First-principles data

According to HSE, Be3HgZn3Te7 (R3m) has a volume of 27 Å³/atom.
At the GGA-PBEsol level, CoSiZr (Pnma, no. 62) shows a volume of 14 Å³/atom.
At the r²SCAN level, Ti4NiGaN2 (P-6m2) (-0.5% uniaxial strain along [1-100]) shows a volume of 12 Å³/atom.
At the rVV10 level, C28H18N2O2 (P21/c) (at 3 GPa) shows a volume of 8 Å³/atom. In experiments on C28H18N2O2 (P21/c) at ambient pressure, the volume is 9.75 Å³/atom (296 K, diffraction).
According to SevenNet-l3i5 (machine-learned potential), AlCoMg₂ (P6₃/mmc, no. 194) has a volume of 17 Å³/atom.
According to PET-OMat-S (machine-learned potential), Ti6IrBi (Pm-3) (at 3 GPa) has a volume of 17 Å³/atom.
According to r²SCAN+rVV10, NbS₂Se₄Sn₂ (C2/m, no. 12) has a volume of 24 Å³/atom.
According to PET-OMat-S (machine-learned potential), Mo₂Ni₂W (I4mm, no. 107) has a volume of 14 Å³/atom.
At the rev-vdW-DF2 level, BiCl₄Te₂ (P1̄, no. 2) shows a volume of 32 Å³/atom.
According to PET-OMat-S (machine-learned potential), O₇Sn₂Ta₂ (C2/m, no. 12) ((001) in-plane biaxial strain of +1%) has a volume of 14 Å³/atom. Experimentally, unstrained O7Sn2Ta2 (Fd-3m) has a volume of 13.08 Å³/atom (diffraction).
At the HSE level, AlIr₄Nb (F4̄3m, no. 216) shows a volume of 16 Å³/atom.
At the HSE level, Cs₃K₂P₂Rb (P3m1, no. 156) shows a volume of 41 Å³/atom.
According to rVV10, CO₂ (Pnma, no. 62) (remark: doubtful: two programs disagree under rVV10) has a volume of 14 Å³/atom. Experimentally, CO2 (Pa-3) has a volume of 14.82 Å³/atom (150 K, diffraction).
At the PET-OMat-S (machine-learned potential) level, Ge₄Si₇Sn (P3m1, no. 156) shows a volume of 23 Å³/atom.
According to vdW-DF-C09, N₂NiSn (I4̄2d, no. 122) has a volume of 13 Å³/atom.
At the GGA-PBEsol level, HgZnTe2 (Pm) shows a volume of 31 Å³/atom.
At the GGA-PBEsol level, Br₂Pb₃Te₂ (C2/m, no. 12) ((001) in-plane biaxial strain of -0.75%) shows a volume of 36 Å³/atom.
At the r²SCAN level, Cu₃SbSe₄ (Pc, no. 7) shows a volume of 23 Å³/atom. In the lab, Cu3SbSe4 (I-42m) shows a volume of 22.59 Å³/atom (diffraction).
According to GGA-PBEsol, Ag2CuAu9 (C2/m) has a volume of 17 Å³/atom.
According to MACE-MPA-0 (machine-learned potential), Fe₂Ni₄PdPt (P4/mmm, no. 123) has a volume of 13 Å³/atom.
According to rev-vdW-DF2, Nb₂S₈TaW (Imm2, no. 44) has a volume of 19 Å³/atom.
At the rVV10 level, C4Cl4S3 (P-1) (-1.5% biaxial strain in the (001) plane) shows a volume of 20 Å³/atom. Experiment gives unstrained C4Cl4S3 (P-1) a volume of 21.18 Å³/atom (180 K, diffraction).
According to r²SCAN, Ti3PdPt2Si3 (P3m1) has a volume of 17 Å³/atom.
At the GGA-PBEsol level, Cd₃SSe₃Zn (P3m1, no. 156) (+0.75% [11̄00] uniaxial strain) shows a volume of 26 Å³/atom.